Computed values

| crystal | symmetry | case | method | remark | result | experiment |
|---|---|---|---|---|---|---|
| KCo2In9 | P6/mmm | -1.5% biaxial strain in the (10-10) plane | DFT (r2SCAN) | - | volume 23.0 Å³ per atom | unstrained KCo2In9 (P6/mmm): volume = 23.63 Å³/atom (293 K, diffraction) |
| PdAuPb4 | I422 | (001)-plane biaxial strain: +2.4% | DFT (PBE) | - | density of states within about 0.2 eV of the Fermi level 0.479 states/eV per atom; mean in-plane stress, positive in tension 1.549 GPa | - |
| Sr2PtO2S2 | Imm2 | - | DFT (PBE) | - | density 5.764 g/cm³; mean distance to the nearest neighbour 2.283 Å; lattice constant a 4.126 Å; lattice constant b 4.600 Å; lattice constant c 14.16 Å; mean distance from the Pt site to its 3 nearest neighbours 2.085 Å | - |
| cubic perovskite RbNiF3 | - | - | DFT (r2SCAN) | - | highest zone-centre vibration of the computed cell 490.9 cm⁻¹; largest spin moment on one atom 1.714 μB | - |
| AgNiCu2Al4 | Pmmm | (001)-plane biaxial strain: +3% | DFT (PBE) | - | density of states within about 0.2 eV of the Fermi level 0.243 states/eV per atom; mean in-plane stress, positive in tension 2.963 GPa | - |
| ScGe2TaO6 | Fm-3m | P = 4.5 GPa | hybrid DFT (HSE06) | - | computed band gap 2.84 eV | - |
| ordered Hg0.25Zn0.75Te | Amm2 | [010] axis strained uniaxially by -1% | PET-MAD-S 1.6 (machine-learned potential) | - | energy relative to the unstrained cell 0.542 meV/atom; uniaxial stress, positive in tension -0.571 GPa | - |
| HfGe3O8 | P2/m | with the lattice vectors of HfTi3O8 | DFT (PBE) | - | electron effective mass 0.20 electron masses | - |
| ordered Cd0.5Zn0.5SnO2 | P4mm | P = 3 GPa | PBE+D3(BJ) | - | computed smallest direct gap 0.625 eV | - |
| NaTaO3 | Pnma | - | GLLB-SC | - | electron effective mass 1.73 electron masses | - |
| RuCo2PtSi4 | R-3m | - | DFT (r2SCAN) | doubtful: it includes the strain energy of another functional's geometry | formation energy -0.25 eV per atom | - |
| NbSSe | R3m | - | optB88-vdW | - | density of states within about 0.2 eV of the Fermi level 0.982 states/eV per atom; mean Fermi velocity 2.078 10⁵ m/s | - |